DFT-r2SCAN predicts that Ta2Co2AlAs (space group Ama2) (remark: doubtful) has an electron band mass of 2.05 m_0.

DFT-r2SCAN predicts that KUCuS3 (space group Cmcm) (+1% uniaxial strain along [001]) has a near-Fermi-level density of states (DOS, window half-width ≈ 0.4 eV) of 0.315 states/eV per atom, a spin polarisation near the Fermi level of 99.98 % and a highest spin magnetic moment among all atomic sites of 2.077 μB.

DFT-HSE06 gives Pb3Sn3S4Se2 (space group C2/m) (remark: doubtful: it includes the strain energy of another functional's geometry) a ΔHf of -0.4 eV per atom.

DFT-PBEsol gives Cu2SiSe3 (space group Cc) a lowest photon energy hν with α ≥ 10 μm⁻¹ of 1.268 eV, a reflectance at 589 nm of 34.56 %, a refractive index at 589 nm of 3.540, an optical constant k at λ = 589 nm of 1.014, a refractive index at 193 nm of 2.107 and an optical constant k at λ = 193 nm of 2.120.

DFT-PBEsol gives PtRhNiAl3 (space group I4/mmm) a near-Fermi-level density of states (DOS, window half-width ≈ 0.4 eV) of 0.383 states/eV per atom.

When unstrained MnSn2 (I4/mcm) is measured, the volume is 19.94 Å³/atom (157 K, diffraction). DFT-r2SCAN predicts that MnSn2 (space group I4/mcm) (biaxially strained by -1.2% in the (110) plane) has an atomic volume of 21 Å^3/atom.

DFT-r2SCAN gives CoAu3Al4 (space group P-3m1) a theoretical density of 9.213 g/cm^3, a mean nearest-neighbor separation of 2.521 Å, an a of 3.869 Å, a lattice constant c of 10.54 Å and an average first-shell bond length around the Al site of 2.669 Å.

DFT-PBEsol predicts that thortveitite-type In2Ge2O7 ([001]–[010] shear strain: +4.5%) has a reciprocal of the direction-averaged inverse hole effective mass of 1.177 m_0, a strain energy per atom of 5.117 meV per atom and a tangential stress of 2.783 GPa.

DFT-r2SCAN predicts that Li2CdSiSe3Te (space group Cm) has an electron band mass of 0.20 m_0.

DFT-r2SCAN predicts that ordered BaSn0.25Ge0.75O3 (space group P1) (+2% biaxial strain parallel to (001), zero out-of-plane strain) has an electron band mass of 0.54 m_0.

DFT (LDA) predicts that Fe2MnNi (space group Fm-3m) (on the lattice of Fe2MnPt) has a near-Fermi-level density of states (DOS, window half-width ≈ 0.2 eV) of 1.531 states/eV per atom, a Fermi-surface average of vF of 1.484 10⁵ m/s, a spin polarisation near the Fermi level of -26.78 % and a highest spin magnetic moment among all atomic sites of 2.686 μB.

optB88-vdW gives W2Co2NiRh (space group C2) a near-Fermi-level density of states (DOS, window half-width ≈ 0.2 eV) of 1.024 states/eV per atom.

WC predicts that CdHgSeTe (space group Pmm2) has an atomic volume of 32 Å^3/atom.

DFT-r2SCAN gives Ge2OF2 (space group P42/nmc) (remark: doubtful: it relaxed to a cell whose proportions differ from the given one's by over 8%) an atomic volume of 17 Å^3/atom.

rSCAN gives MgRhCo2C (space group P4/mmm) a near-Fermi-level density of states (DOS, window half-width ≈ 0.2 eV) of 0.512 states/eV per atom, a spin polarisation near the Fermi level of 4.43 % and a highest spin magnetic moment among all atomic sites of 1.230 μB.

rVV10 predicts that C14H12Cl6Si2 (space group P-1) (remark: doubtful: the cell isn't fully relaxed) has a calculated lowest direct bandgap of 3.952 eV.